DFT results

We ran DFT-PBEsol on AlZn2CuS4 (I-4, No. 82) and found that its calculated band gap is 1.69 eV. We ran DFT-HSE06 on TaLaBa2O6 (I4/m, No. 87) and found that its lowest optical phonon at the zone centre (negative if imaginary) is -53.67 cm⁻¹. When ZnCu3W2 (P4/mmm, No. 123) is calculated with DFT-PBEsol (remark: without LO-TO splitting), the highest zone-center phonon frequency is 239 cm⁻¹. When ScAsSSe3 (P1, No. 1) is calculated with DFT-PBEsol, the mean electron effective mass is 0.56 electron masses. We ran SevenNet-0 (machine-learned potential) on Nb2Ta2CN2 (Imm2) and found that its shear modulus (Hill average) is 85.12 GPa, its Young's modulus (Hill average) is 229.5 GPa, its Poisson's ratio (Hill average) is 0.348, its longitudinal speed of sound in a polycrystal is 5.685 km/s, its transverse speed of sound in a polycrystal is 2.743 km/s and its elastic Debye temperature is 397.4 K. We ran MS-B86bl on Mn2V (C2/m, No. 12) (lattice parameters set to VMo2 values) (remark: doubtful) and found that its density of states within about 0.2 eV of the Fermi level is 0.747 states/eV per atom, its spin polarisation near the Fermi level is -35.28 % and its largest spin moment on one atom is 3.437 μB. When Ca4SbAs (P4/mmm) is calculated with DFT-PBEsol, the bulk modulus is 39 GPa. We ran TPSSh on CoAs2O6 (P-31m, No. 162) (remark: not the ground state) and found that its largest spin moment on one atom is 2.725 μB. Experimentally, it has an ordered moment of 2.66 μB (for Co, low-temperature neutron powder diffraction). When PbSnPt2Mg4Sr2 (Amm2, No. 38) is calculated with AM05 (remark: doubtful: it includes the strain energy of another functional's geometry), the energy of mixing from SrMg2PtSn and SrMg2PtPb in the I4mm structure is 2.806 meV/atom. We ran PET-MAD-S 1.6 (machine-learned potential) on CdMg2O3 (P-3m1, No. 164) and found that its mean lattice thermal conductivity at 300 K is 9.268 W/(m K), its lattice thermal conductivity across the c axis at 300 K is 10.29 W/(m K), its lattice thermal conductivity along the c axis at 300 K is 7.232 W/(m K) and its mean lattice thermal conductivity at 300 K with a single isotope of each element is 9.549 W/(m K). When Mn2MgO3 (Immm, No. 71) (lattice parameters set to MgCu2O3 values) is calculated with DFT-PBEsol, the calculated band gap is 0.00 eV. We ran DFT-PBEsol on ilmenite-type magnesium metatitanate (remark: without LO-TO splitting) and found that its highest zone-center phonon frequency is 702 cm⁻¹. In the lab, MgTiO3 (R-3) shows a highest zone-centre phonon of 714 cm⁻¹ (powder, 293 K, Raman spectroscopy). When MgLu2Ag (Fm-3m) is calculated with OFR2, the volume is 23.1 Å³ per atom. When rock-salt SrO (Fm-3m) (+3.6% shear strain between [001] and [110]) is calculated with rigid-ion Morse (force field), the lowest optical phonon at the zone centre (negative if imaginary) is 291.8 cm⁻¹. When ordered Sn0.5Ge0.5S2 (Cmmm, No. 65) is calculated with SevenNet-0 (machine-learned potential), the formation energy is -0.14 eV per atom. When Ga2SrH2 (P-3m1, No. 164) is calculated with PET-OMAD-S (machine-learned potential) (remark: without LO-TO splitting), the highest zone-center phonon frequency is 1314 cm⁻¹. When GaSbTeO6 (P312, No. 149) is calculated with DFT (LDA) (remark: doubtful: it relaxed to a cell whose proportions differ from the given one's by over 8%), the mean electron effective mass is 0.27 electron masses. We ran DFT-r2SCAN on CaTeF6 (C2/m, No. 12) and found that its mean electronic relative permittivity is 2.137 and its long-wavelength refractive index (mean over directions) is 1.462. When Pb6S3Se2Te (P3m1, No. 156) is calculated with HISS, the volume is 35.7 Å³ per atom. We ran MACE-MPA-0+D3(BJ) (machine-learned potential) on ordered YOI0.75Br0.25 (Cm, No. 8) and found that its shear modulus (Hill average) is 15.02 GPa, its Young's modulus (Hill average) is 37.42 GPa, its highest zone-centre vibration of the computed cell is 468.1 cm⁻¹, its energy of mixing from YOBr and YOI in the R-3m structure is -0.498 meV/atom and its Poisson's ratio (Hill average) is 0.245. We ran r²SCAN+rVV10 on Co2CaO6 (P-31m, No. 162) (uniaxial [11-20] strain of +1.5%) (remark: doubtful: the cells may differ in a second way, such as a distortion that only some of them made, so their differences needn't come from the stated change) and found that its density of states within about 0.2 eV of the Fermi level is 0.483 states/eV per atom. When Pd4LuLaBa2P4 (C2/m, No. 12) is calculated with MACE-MPA-0 (machine-learned potential), the shear modulus (Hill average) is 30.09 GPa, the Young's modulus (Hill average) is 80.26 GPa, the highest zone-centre vibration of the computed cell is 281.5 cm⁻¹, the energy of mixing from BaLaPd2P2 and BaLuPd2P2 in the P-3m1 structure is 9.792 meV/atom, the Poisson's ratio (Hill average) is 0.334 and the longitudinal speed of sound in a polycrystal is 4.113 km/s. When Tl2Mg6N (Fm-3m, No. 225) is calculated with DFT-PBEsol, the density of states within about 0.2 eV of the Fermi level is 0.435 states/eV per atom. We ran DFT-r2SCAN on ordered Cs0.5K0.5CdP (P-3m1, No. 164) and found that its lattice constant a is 4.417 Å, its lattice constant c is 10.74 Å, its density is 4.198 g/cm³ and its mean distance to the nearest neighbour is 2.932 Å.